Formula & Space group & System & Theory & Remark & Formation energy [eV/atom] & experiment \\
\hline
rhombohedral BaSrNI & R3m & - & PET-OMAD-S (machine-learned potential) & - & -1.19 & - \\
tetragonal lead titanium hafnium oxide (PbTi2HfO6) & P4/mmm & - & DFT-r2SCAN & - & -2.57 & - \\
Lu4O3S3 & Cm & - & RPBE & doubtful: it includes the strain energy of another functional's geometry & -2.59 & - \\
4H-SiC & P63mc & started as P63mc (form 1) & DFT-PBE & doubtful: it includes the strain energy of another functional's geometry & -0.25 & formation enthalpy = -66.6 kJ/mol (4H) \\
orthorhombic strontium silicide (SrSi) & Cmcm & - & LAK & doubtful: it includes the strain energy of another functional's geometry & -0.45 & formation enthalpy = -103.4 kJ/mol (powder, 298 K, Knudsen effusion mass spectrometry and weight loss) \\
cubic lanthanum yttrium aluminum oxide (LaYAl2O6) & Fm-3m & - & DFT-PBEsol & - & -3.39 & - \\
orthorhombic tungsten iron boride (WFe2B3) & Amm2 & - & DFT-r2SCAN & doubtful: it includes the strain energy of another functional's geometry & -0.24 & - \\
ZrWSe2Te2 & P3m1 & - & DFT (LDA) & doubtful: it includes the strain energy of another functional's geometry & -0.57 & - \\
orthorhombic Al6PNAs4 & Pmm2 & - & PET-OMat-S (machine-learned potential) & - & -0.53 & - \\
rhombohedral magnesium zinc oxide (Mg3Zn4O7) & R3m & ordering with R3m symmetry, 43% of pairs unlike & DFT-r2SCAN & doubtful: it includes the strain energy of another functional's geometry & -2.18 & - \\
trigonal Ti4S2Se3Te3 & P3m1 & - & r2SCAN+rVV10 & - & -1.05 & - \\
cubic sodium strontium yttrium selenide (Na3SrYSe4) & P-43m & - & PET-OMat-S (machine-learned potential) & - & -1.28 & - \\
WAsI & P-6m2 & - & rev-vdW-DF2 & - & 0.35 & - \\
CuRh2O4 & Fd-3m & - & DFT-PBEsol & - & -0.72 & - \\
tetragonal cesium thallium iron fluoride (CsTl2FeF5) & P4/mbm & - & PBE+U & - & -2.36 & - \\
tetragonal lead tin oxide (PbSnO2) & P4mm & - & rev-vdW-DF2 & - & -1.36 & - \\
tetragonal Fe2Co3Ni3 intermetallic & P-4m2 & - & DFT (LDA) & - & -0.03 & - \\
orthorhombic barium iron indium oxide (Ba4Fe2In2O9) & Fmmm & - & PBE+U & - & -2.36 & - \\
monoclinic scandium aluminum nitride (Sc5Al3N8) & Pm & - & DFT-PBE & - & -1.57 & - \\
monoclinic tantalum vanadium selenide (TaVSe5) & Pm & - & DFT-PBEsol & doubtful: it includes the strain energy of another functional's geometry & -0.33 & - \\
orthorhombic Sc3BAl2N6 & Amm2 & - & DFT-PBEsol & - & -1.24 & - \\
orthorhombic InGaSbAs & Pmm2 & - & WC & doubtful: it includes the strain energy of another functional's geometry & -0.13 & - \\
monoclinic RhCoAl2 intermetallic & C2/m & - & DFT-r2SCAN & not the ground state; doubtful & -0.46 & - \\
orthorhombic InAlPSb & Pmm2 & - & PET-OMat-S (machine-learned potential) & - & -0.21 & - \\
rhombohedral scandium indium aluminum oxide (ScInAl2O6) & R32 & ordering with R32 symmetry, 100% of pairs unlike & MACE-MPA-0 (machine-learned potential) & - & -2.84 & - \\
orthorhombic tantalum chromium nitride (TaCrN2) & Pmm2 & - & DFT-PBEsol & - & -0.96 & - \\
monoclinic PdCd2Al intermetallic & Pm & - & DFT-PBE & doubtful: it includes the strain energy of another functional's geometry & -0.26 & - \\
HfSnO4 & P21/m & P21/m order with 40% unlike pairs & DFT (LDA) & - & -2.95 & - \\
monoclinic In7GaPSb7 & Cm & - & PET-OMat-S (machine-learned potential) & - & -0.11 & - \\
tetragonal lead hafnium ruthenium oxide (Pb2HfRuO6) & I4mm & - & DFT-PBEsol & - & -1.85 & - \\
rhombohedral MnCoC2O6 & R-3 & - & DFT (LDA) & not the ground state & -1.45 & - \\
FeCoSeTe & - & sheet & rSCAN & doubtful & 0.00 & - \\